Calculated properties

r2SCAN gives CsCuThSe3 [Cmcm] a cell volume per atom of 31.1 Å³ per atom. r2SCAN gives Nb2CN [#121] a cell volume per atom of 11.0 Å³ per atom. r2SCAN predicts that NaBeH3 [#221] has a cell volume per atom of 7.3 Å³ per atom. r2SCAN gives double perovskite Sr2CuTeO6 a cell volume per atom of 12.6 Å³ per atom. In the lab, it shows a volume of 12.49 Å³/atom (diffraction).